{"compound": "CaPtGe", "space_group": "#198", "observed": "CaPtGe (Pnma): volume = 19.59 Å³/atom (diffraction)", "method": "GGA-PBEsol", "V/N [Å³ per atom]": 22.1}
{"compound": "YCuSi₂ (170) surface", "space_group": "#63", "method": "r2SCAN+rVV10", "surface energy σ [J/m^2]": 1.37}
{"compound": "Cu₅Sc₃Se₇", "space_group": "#143", "system": "temperature: 300, bands: hse06, carriers: electrons, doping: 19", "method": "r2SCAN's bands fitted to HSE06's (with spin-orbit coupling)", "bandgap of the input band structure (HSE06 with SOC) [eV]": 1.39}
{"compound": "AgGaS2", "space_group": "Pmc21", "observed": "AgGaS2 (chalcopyrite, I-42d): bulk modulus = 67 GPa", "method": "r²SCAN", "bulk modulus B [GPa]": 67}
{"compound": "Ti7MoN8", "space_group": "R3m", "method": "r²SCAN", "mass density [g cm⁻³]": 5.90, "formation energy ΔEcp relative to the most competing phases [meV/atom]": 28, "atomization energy per atom [eV per atom]": 6.53, "total density of states (TDOS) at EF [per eV per atom]": 0.35}
{"compound": "Tl₂ZnSiTe₄", "space_group": "#121", "system": "temperature: 600, bands: hse06, carriers: holes, doping: 19", "method": "AMSET without the carriers' screening of phonons (r2SCAN's bands fitted to HSE06's, with spin-orbit coupling)", "Seebeck coefficient calculated with AMSET at 600 K and a hole concentration of 10¹⁹ cm⁻³ [μV/K]": 398, "AMSET-calculated p-type power factor maximized over carrier concentration at 600 K [μW/(cm K²)]": 4.6, "AMSET best-axis power factor S²σ at optimal hole doping at 600 K [μW/(cm K²)]": 11.1, "thermoelectric power factor (PF) anisotropy ratio, best/worst axis, with hole doping optimized for the best axis (AMSET, T = 600 K)": 4.5, "maximum p-type thermoelectric figure of merit at 600 K (assumed κL)": 0.22}
{"compound": "zinc-blende cadmium selenide", "method": "r2SCAN+rVV10", "net spin moment [Bohr magnetons per atom]": 0.00}
{"compound": "K2MgNb4O8", "space_group": "R-3m", "system": "gap: G0W0", "method": "G0W0@r2SCAN", "computed smallest direct gap from G₀W₀, neglecting the electron–hole interaction [eV]": 2.47}